formula, symmetry, expt., theory, remark, result
Cs₃MnFe₂O₆, No. 122, -, r2SCAN+U, -, total magnetic moment per atom 0.00 μB/atom
LiB₆ (lithium hexaboride), No. 216, -, PBE, -, V/N 7.6 A^3/atom
KBeAs, No. 194, -, r2SCAN, -, V/N 22.6 A^3/atom
talc-1A (Mg₃Si₄O₁₀(OH)₂), -, -, r2SCAN+rVV10, -, total magnetic moment per atom 0.00 μB/atom
Na₂Y₂SnTe₅, No. 160, -, HSE06, -, computed minimum direct energy gap 2.24 eV
MgAu₇Sb, No. 38, -, r2SCAN+rVV10, -, elastic shear modulus 23 GPa; tensile modulus 66 GPa
ordered Ge₀.₅Si₀.₅H, No. 198, -, HSE06, -, computed energy gap 3.70 eV
Tl₄VCl₆, No. 229, -, PBEsol+DMFT at 600 K, -, relative spectral weight of the magnetic ions at the poorer edge of that gap 2 %
BiSeBr, P3m1, -, r2SCAN+rVV10, -, total magnetic moment per atom 0.00 μB/atom
BaCuSF (barium copper sulfur fluoride), No. 63, -, r2SCAN, -, V/N 22.6 A^3/atom
Bi2S3, P21/m, "Bi2S3 (Pnma): density 6.82 g/cm³, cohesive energy 2.89 eV per atom (heats of formation)", r2SCAN, -, crystal density 6.39 g cm⁻³; ΔE vs. competing phases 44 meV atom⁻¹; E_coh 3.07 eV atom⁻¹
beta-sodium disulfide, -, -, r2SCAN+rVV10, -, computed energy gap 1.58 eV
orthorhombic copper cadmium germanium sulfide, -, "band gap 2.05 eV (orthorhombic wurtzite-like, quoted from earlier experiment)", HSE06, -, computed energy gap 1.68 eV
Li₃Cd₂Fe₃S₈, No. 9, -, r2SCAN+rVV10, -, total magnetic moment per atom 0.31 μB/atom
layered α-lithium aluminate, -, -, r2SCAN0, -, total magnetic moment per atom 0.00 μB/atom
CsAg2F5, P-1, -, r2SCAN, -, computed energy gap 0.47 eV
hexagonal cesium cadmium bromide, -, density 4.77 g/cm³ (hexagonal), r2SCAN+rVV10, -, crystal density 4.79 g cm⁻³; ΔE vs. competing phases -19 meV atom⁻¹; E_coh 2.81 eV atom⁻¹
YAuO₂, No. 166, -, G0W0 with spin-orbit coupling, -, computed energy gap 3.89 eV
CsThBrCl₃F, No. 62, -, r2SCAN+rVV10, -, formation enthalpy -2.74 eV atom⁻¹
Ag₂S (silver sulfide), No. 63, -, r2SCAN+D4, -, total magnetic moment per atom 0.00 μB/atom
CrBr₂ (chromium(II) bromide), No. 88, "CrBr2 (monoclinic, C2/m): density 4.236 g/cm³ (298 K)", r2SCAN+U+rVV10, -, crystal density 4.36 g cm⁻³; ΔE vs. competing phases 14 meV atom⁻¹
Be₇O₆F₂, No. 8, -, r2SCAN, -, V/N 7.6 A^3/atom
Cr(SeO₄)F, No. 85, -, r2SCAN+U, -, V/N 11.4 A^3/atom
Zr₃Pt₂Al, No. 227, -, r2SCAN, the magnetic order is undecided, largest atomic magnetic moment 0.24 Bohr magnetons; μ_0M_s 0.14 T; unsigned degree of spin polarisation at E_F 29 %